Task: estimate the mBJ result for YGeTaO6 [P312] (-2% biaxial strain in the (0001) plane).
Answer: onset of strong absorption (10 per μm) 5.759 eV, reflectance at 589 nm 9.827 %, refractive index at 589 nm 1.913, extinction coefficient at 589 nm 0.000, refractive index at 193 nm 2.406 and extinction coefficient at 193 nm 0.961

Task: estimate the r2SCAN result for BeHgZn2Te2Se2 [P1].
Answer: formation energy -0.55 eV per atom

Q: What does HSE06 give for PtS4Sn [P-4m2] (ε_[001] = +1%, uniaxial)?
A: The volume is 22.0 Å³ per atom.

Q: What does PET-OMat-S (machine-learned potential) give for In5GaAs3Sb3 [Pmm2]?
A: The lowest optical phonon at the zone centre (negative if imaginary) is 30.75 cm⁻¹.

Task: estimate the SevenNet-l3i5 (machine-learned potential) result for Al2N2OSZn2 [Pm].
Answer: volume 13.3 Å³ per atom

Q: What does TASK give for F2GeH3NOS [P-1] (under 0.5 GPa pressure)?
A: The calculated smallest direct gap is 7.494 eV.

Q: What does r2SCAN give for LiNaTe2Zn [I-4m2]?
A: The formation energy is -0.86 eV per atom.

Q: What does PET-OMat-S (machine-learned potential) give for W2Au [C2/m]?
A: The shear modulus (Hill average) is 66.34 GPa, the Young's modulus (Hill average) is 180.0 GPa, the Poisson's ratio (Hill average) is 0.356, the longitudinal speed of sound in a polycrystal is 3.995 km/s, the transverse speed of sound in a polycrystal is 1.887 km/s and the elastic Debye temperature is 246.9 K.

Q: What does HSE06 give for GdNiO2 [R-3m]?
A: The largest spin moment on one atom is 6.843 μB.

Task: estimate the r2SCAN+D3(BJ) result for C8H6S2 [P21/c].
Answer: volume 11.4 Å³ per atom
When C8H6S2 (P21/c) is measured, the volume is 11.00 Å³/atom (100 K, diffraction).

Q: What does PET-OMat-S (machine-learned potential) give for Fe9Hf2Sc [R-3m] ((0001) biaxial strain, ε = +3%)?
A: The energy relative to the unstrained cell is 18.51 meV/atom and the mean in-plane stress, positive in tension is 7.123 GPa.

Q: What does LDA give for Bi6O12Te [R-3] (remark: doubtful: it includes the strain energy of another functional's geometry)?
A: The formation energy is -1.49 eV per atom.